First-principles data

hexagonal CaLiO₄P (#173), (10-11) slab, different surface termination
functional: r2SCAN
remark: may be polar
surface energy per unit area: 0.89 J/m²

rhombohedral Cl₃InTa (#146)
functional: r2SCAN
computed band gap E_g: 0.00 eV

tetragonal Cu₂HgTe₄Ti (#111), (211) slab
functional: r2SCAN
remark: may be polar
surface energy per unit area: 0.41 J/m²

rhombohedral H₂N₄OZr₆ (#166)
functional: r2SCAN
volume: 11.3 A^3/atom

tetragonal Tc₂TiV (#123)
functional: r2SCAN
net spin moment: 0.00 μB/atom

ScHfPt2SnBi (P-4m2)
functional: HSE06
computed band gap E_g: 0.93 eV

orthorhombic CdS₃Se₃Zn₅ (#25)
functional: HSE06, with r2SCAN's spin-orbit correction
computed bandgap of the photodiode absorber: 2.35 eV

trigonal As₂CaO₆ (#162)
functional: HSE06
computed band gap E_g: 5.67 eV

VNiB (Pnma)
functional: r2SCAN, with independent particles
thin-film extinction coefficient (k) at λ = 365 nm: 2.87
n_film(365 nm): 2.53

LiZn2AlS4 (I-4)
functional: HSE06
volume: 19.8 A^3/atom

triclinic Ge₂NiO₇Si (#1), temperature: 300
functional: r2SCAN+U
four-phonon contribution to the total scattering rate of heat-carrying phonons at 300 K (BTE, r2SCAN+U): 3.3 %
phonon mean free path at 50% cumulative lattice thermal conductivity at 300 K (BTE, r2SCAN+U): 56.8 nm

orthorhombic Al₆Sb₄Te₃ (#44)
functional: Boltzmann equation in r2SCAN+rVV10
proportion of κ_L due to wave-like phonon tunnelling at 300 K (Boltzmann equation, r2SCAN): 1.07 %
κ_L,max/κ_L,min (r2SCAN+vdW, 300 K): 2.6
lattice thermal conductivity along the least conductive direction at 300 K (dispersion-corrected r2SCAN): 5.06 W/m·K
mean fractional phonon linewidth ⟨Γ/ω⟩ at T = 300 K from vdW-corrected r²SCAN: 0.4 %
r2SCAN BTE lattice thermal conductivity at 300 K, averaged over x, y and z: 8.69 W/m·K

rhombohedral O₁₂W₃Y₂ (#167)
functional: r2SCAN
enthalpy of formation: -2.85 eV atom⁻¹
lab value: O12W3Y2 (Pbcn): formation enthalpy -2.89 eV/atom

HgCdS4 (P21/c)
functional: HSE06
computed band gap E_g: 1.31 eV

DyPdAgZn (F-43m), (100) surface
functional: PBEsol
surface energy per unit area: 1.18 J/m²

cubic HfIrLiSi (#216), temperature: 300, mass of: Li, mass: 1.0
functional: Boltzmann equation in PET-MAD, on a structure that the potential relaxed and DFT didn't, with Li's mass set to 1
average lattice thermal conductivity at 300 K from the Boltzmann transport equation (machine-learned potential, mass of one element changed): 5.28 W/m·K
phonon thermal conductivity κ_ph in the best heat-conducting direction at 300 K with the mass of one atomic species altered (Boltzmann transport, machine learning interatomic potential): 5.28 W/m·K
Boltzmann-transport lattice thermal conductivity κ_l along the poorest-conducting direction at 300 K from a machine-learned force field after mass substitution on one element: 5.28 W/m·K
ratio of κ_ph along the most conductive direction to that along the least conductive at 300 K with one element assigned a different mass (Boltzmann transport, ML force field): 1.00
isotopically pure κ_lat at 300 K (orientational average, phonon BTE, machine-learned force field, mass substitution on one element): 5.38 W/m·K
mean relative phonon linewidth at 300 K (BTE, machine-learning potential, one element's mass changed): 1.01 %

tetragonal BrCsK₈ (#139)
functional: phonons alone in r2SCAN, at 300 K
remark: relaxed again to a volume 8% larger than its try's
mean free path of conduction electrons at 300 K with the r2SCAN meta-GGA: 32.4 nm

tetragonal Fe₃Ho₂Si₅ (#128), wavelength: 250, thickness: 10
functional: r2SCAN
b*: 1
chroma in the L*a*b* color space: 1
solar-weighted absorptance of a planar surface: 51 %
visible light transmission (VLT) at 10 nm film thickness: 21 %
spectral bandwidth of optical hyperbolicity: 0.00 eV
polarised reflectance contrast ΔR at 250 nm: 3 points

SrRh4B4 (Cmmm)
functional: PBEsol
mass per unit volume: 7.43 g/cm^3
energy above the convex hull of competing phases: 165 meV atom⁻¹
Fermi-level density of states: 0.30 per eV per atom

tetragonal Bi₂PtSr₄ (#122)
functional: r2SCAN+rVV10
net spin moment: 0.00 μB/atom

Ge4SiO4TeSe5 (C2221)
functional: r2SCAN
mass per unit volume: 3.42 g/cm^3
energy above the convex hull of competing phases: 63 meV atom⁻¹
cohesion energy: 4.17 eV atom⁻¹

cubic GaLi₂Mg (#215)
functional: r2SCAN
spectral width of the transparent region above the lowest plasmon frequency: 0.00 eV
spectral bandwidth of optical hyperbolicity: 0.00 eV
chroma in the L*a*b* color space: 26
L* colour parameter: 73
a* (redness/greenness): -14
b*: -22

orthorhombic O₄SbSc (#65)
functional: r2SCAN, from the elastic constants
longitudinal elastic wave velocity of the polycrystalline aggregate: 7.78 km s⁻¹
polycrystalline transverse sound velocity: 4.31 km s⁻¹
elastic Debye temperature: 609 K

SiO2 (P212121)
functional: HSE06
computed min. direct gap: 7.50 eV
lab value: SiO2 (P42/mnm): optical gap 8.75 eV (single crystal, 290 K, optical absorption threshold)

rhombohedral H₄HfMg (#160)
functional: r2SCAN
net spin moment: 0.00 μB/atom

tetragonal BMoO₄ (#141), temperature: 300
functional: Boltzmann equation in PET-OMat, on a structure that the potential relaxed and DFT didn't
orientationally averaged κ_ph at T = 300 K from the BTE with MLIP force constants: 38.18 W/m·K
MLIP-BTE lattice thermal conductivity κ_L in the best-conducting direction at 300 K: 54.57 W/m·K
smallest eigenvalue of κ_lat (ML potential, phonon BTE, T = 300 K): 29.99 W/m·K
ratio of maximum to minimum directional lattice thermal conductivity at 300 K from the Boltzmann transport equation with a machine learning interatomic potential: 1.82
mean phonon thermal conductivity κ_ph at 300 K for isotopically pure material (Boltzmann transport, machine-learned force field): 40.69 W/m·K
MLIP-BTE average phonon linewidth normalized by frequency at 300 K: 0.63 %

trigonal FOY, element: F
functional: GIPAW in r2SCAN-L, on the structure from r2SCAN
site-averaged fluorine-19 NMR chemical shift: -91 ppm
max. ¹⁹F chemical shielding span (σ_33 − σ_11): 73 ppm

Fe2TiSi (Fm-3m), temperature: 600, doping: 21
functional: r2SCAN with spin-orbit coupling
electron conductivity effective mass at n = 10²¹ cm⁻³ and 600 K: 2.34 m0
maximum n-type power factor at 600 K (τ = 10 fs): 73.1 μW/(cm K²)
maximum n-type power factor along the best axis at 600 K (τ = 10 fs): 73.1 μW/(cm K²)
inertial (conductivity) effective mass at 10²¹ holes/cm³ and 600 K: 1.05 m0
power factor S²σ at optimal hole doping at 600 K for a relaxation time of 10 fs: 34.3 μW/(cm K²)
p-type PF_max (best axis, 600 K, τ = 10 fs): 34.3 μW/(cm K²)

Ge4NbN7 (F-43m)
functional: r2SCAN
bulk modulus B_0: 201 GPa

orthorhombic BaRu₂Si₂ (#70)
functional: Meep, on r2SCAN
dense L/S contrast of the mask: 97.8 %
reticle-induced offset in best focus between two pitches: 5.9 nm

tetragonal BeTe₂Zn (#122), carriers: holes
functional: PBEsol, with the gap widened to HSE06's
ε_∞ (scissor-corrected to the HSE06 gap): 7.4
static permittivity ε_s (HSE06-corrected band gap): 9.0

tetragonal Al₂Fe₂Mn₂Si₅ (#116)
functional: r2SCAN
enthalpy of formation: -0.22 eV atom⁻¹